First-principles data

Al$_{2}$La$_{2}$Sr [Cmmm, no. 65] was studied in HISS, where its calculated band gap equals 0.00 eV.
Within GLLB-SC, HfSSe [P3m1, no. 156] is found to have a calculated band gap of 1.04 eV.
Within GGA-PBEsol, Hg$_{3}$PI$_{3}$ [Pm, no. 6] is found to have a calculated band gap of 0.71 eV.
Sn11C [P3m1] was studied in LDA, where its calculated band gap equals 0.00 eV.
Within TPSSh, CdZn4S5 [R3m] is found to have a calculated band gap of 2.49 eV. In experiments on CdZn4S5 (alloy, F-43m), the band gap is 3.25 eV (film, 190 nm, optical absorption).
Within HSE, Zn$_{6}$CdTe$_{7}$ [R3m, no. 160] is found to have a calculated band gap of 2.02 eV.
PtBe$_{5}$ [F$\bar{4}$3m, no. 216] (+3.38% shear strain between [001] and [110]) was studied in GGA-PBEsol, where its calculated band gap equals 0.00 eV.
Al$_{4}$Cu$_{2}$RuIr [Cmm2, no. 35] was studied in WC, where its calculated band gap equals 0.00 eV.